Calculated properties

We ran DFT (r2SCAN) on hexagonal Nb₂Fe₃Al in P6₃/mmc, No. 194 and found that its volume per atom is 14 A^3/atom.

When tetragonal CaPdAu₅ in I4̄m2, No. 119 is calculated with DFT (r2SCAN), the free-carrier plasma frequency is 5.05 eV, the rms band velocity at the Fermi level is 8.12 ×10⁵ m/s, the λ × ρ_0 is 16.6 ×10⁻¹⁶ Ω m², the min. plasma freq. is 3.98 eV, the plasma frequency along the direction where it is highest is 5.50 eV and the resistivity × MFP along the best axis is 14.2 ×10⁻¹⁶ Ω m².

When monoclinic BaCrCl₄ in C2/m, No. 12 is calculated with hybrid DFT (HSE06), the theoretical smallest direct gap is 4.34 eV.

We ran hybrid DFT (HSE06) on triclinic C₁₄H₃₈N₄NiO₁₀ in P1̄, No. 2 and found that its theoretical smallest direct gap is 2.83 eV.

When orthorhombic Ni₂RhB in Cmcm, No. 63 is calculated with DFT (r2SCAN), the N_3d(E_F) of Ni in states/(eV·Ni atom) is 0.98, the N_4d(E_F) of Rh in states/(eV·Rh atom) is 1.11 and the N_2p(E_F) of B in states/(eV·B atom) is 0.12.

We ran r²SCAN+rVV10 on triclinic C₁₄H₃₄N₄O₄ in P1̄, No. 2 and found that its N 2p orbital occupancy per atom is 4.2 and its N 2p-band center vs. VBM (occupied states) is -4.48 eV.

When monoclinic RbHB₂P₂O₉ in P2₁/c, No. 14 is calculated with DFT (r2SCAN), the formation energy from the elements is -2.4 eV/atom.

When orthorhombic Ba₂Sb₃ in Immm, No. 71 is calculated with r²SCAN+rVV10, the absorptive part of the interband relative permittivity at 0.5 eV is 6.0, the absorptive part of the interband relative permittivity at 0.75 eV is 7.1, the absorptive part of the interband relative permittivity at 1 eV is 11, the absorptive part of the interband relative permittivity at 1.25 eV is 16, the absorptive part of the interband relative permittivity at 1.5 eV is 17 and the absorptive part of the interband relative permittivity at 2 eV is 12.

We ran DFT (r2SCAN) on Y3Mg3NiPt2 in P-62m and found that its bulk elastic modulus is 85 GPa.

When hexagonal LaIr₄Ga₆ in P6̄m2, No. 187 is calculated with DFT (r2SCAN), the free-carrier plasma frequency is 4.12 eV, the rms band velocity at the Fermi level is 5.29 ×10⁵ m/s, the λ × ρ_0 is 16.5 ×10⁻¹⁶ Ω m², the min. plasma freq. is 3.01 eV, the plasma frequency along the direction where it is highest is 5.72 eV and the resistivity × MFP along the best axis is 9.18 ×10⁻¹⁶ Ω m².

We ran DFT (r2SCAN) on tetragonal MgAg₂Al in P4/mmm, No. 123 and found that its elastic tensor component C11 is 112 GPa, its elastic tensor component C12 is 80.0 GPa, its elastic tensor component C13 is 77.8 GPa, its elastic tensor component C33 is 100 GPa, its elastic tensor component C44 is 67.5 GPa and its elastic tensor component C66 is 65.7 GPa.

When orthorhombic CoCO₃ in Cmcm, No. 63 is calculated with r²SCAN+U, the bulk elastic modulus is 119 GPa. Experiment gives CoCO3 (calcite structure, R-3c) a bulk modulus of 125 GPa (powder, 300 K, high-pressure energy-dispersive XRD).

We ran DFT (r2SCAN) on monoclinic Na₂CaHfS₄ in P2/m, No. 10 and found that its convex hull distance ΔE_hull is 33 meV per atom, its cohesive energy of the solid is 4.67 eV/atom, its D_calc is 3.80 g/cm3 and its ΔE_f with SOC is -1.871 eV/atom.

When Rb3GaF6 in P-1 is calculated with DFT (r2SCAN), the formation energy from the elements is -3.0 eV/atom.

When rhombohedral ordered MnHf₀.₅Ti₀.₅O₃ in R3, No. 146 is calculated with r²SCAN+U, the Curie temperature (Tc) is 40 K, the MFA critical temperature T_c is 67 K, the Weiss constant θ is -123 K and the spin-wave bandwidth is 7.3 meV.

We ran r²SCAN+rVV10 on RbKGeBr4 in I4mm and found that its main component V_zz of the EFG tensor at Rb is -1.18 ×10²¹ V/m², its rubidium electric field gradient (EFG) asymmetry parameter is 0.00, its size of the Rb NMR quadrupolar coupling C_Q is 3.80 MHz, its frequency of the uppermost Rb NQR line is 1.90 MHz, its main component V_zz of the EFG tensor at K is -0.87 ×10²¹ V/m² and its potassium electric field gradient (EFG) asymmetry parameter is 0.00.

We ran DFT (r2SCAN) on Mg14GaSb in P-6m2 and found that its density of electronic states at ε_F is 0.35 per eV per atom.

We ran DFT (r2SCAN) on the 119Sn Mössbauer parameters of orthorhombic HfCuZnSn in Pmmm, No. 47 and found that its Sn isomer shift relative to CaSnO₃ or SnO₂ is 1.72 mm/s, its Sn quadrupole splitting is -1.66 mm/s, its main component V_zz of the EFG tensor at Sn is 19.9 ×10²¹ V/m² and its tin electric field gradient (EFG) asymmetry parameter is 0.19.

When triclinic C₁₃H₁₁Cl₃O₂S₄Zn in P1̄, No. 2 is calculated with r²SCAN+rVV10, the Zn 3d orbital occupancy per atom is 10, the Zn 3d-band center vs. VBM (occupied states) is -5.57 eV, the H 1s orbital occupancy per atom is 0.6, the H 1s-band center vs. VBM (occupied states) is -6.09 eV, the C 2p orbital occupancy per atom is 2.7 and the C 2p-band center vs. VBM (occupied states) is -5.67 eV.

We ran DFT (r2SCAN) on rhombohedral NaAmS₂ in R3̄m, No. 166 and found that its width of the photon-energy range with hyperbolic dispersion is 0.07 eV and its mean interband ε″ (800–2500 nm) is 2.5.

We ran DFT (r2SCAN) on orthorhombic KTaB₂O₆ in Pmn2₁, No. 31 and found that its r2SCAN band gap without spin-orbit coupling is 4.25 eV.

When CoPtSe4 in C2/m is calculated with r²SCAN+rVV10, the formation energy from the elements is -0.4 eV/atom.

We ran r²SCAN+rVV10 shifted to the HSE06 gap on AgAt in F-43m and found that its refractive index extrapolated to infinite wavelength is 2.39, its high-frequency dielectric constant ε_∞ is 5.73, its refractive index n (λ = 589 nm) is 2.54, its photon energy at which the direct absorption coefficient reaches 1 μm⁻¹ is 1.45 eV, its theoretical E_onset − E_g is 0.02 eV and its photon energy at which the direct absorption coefficient reaches 10 μm⁻¹ is 2.82 eV.

We ran DFT (r2SCAN) on orthorhombic In₈SnBi₂ in Immm, No. 71 and found that its average Bader charge of In is 0.11 e, its average Bader charge of Sn is -0.16 e and its average Bader charge of Bi is -0.34 e.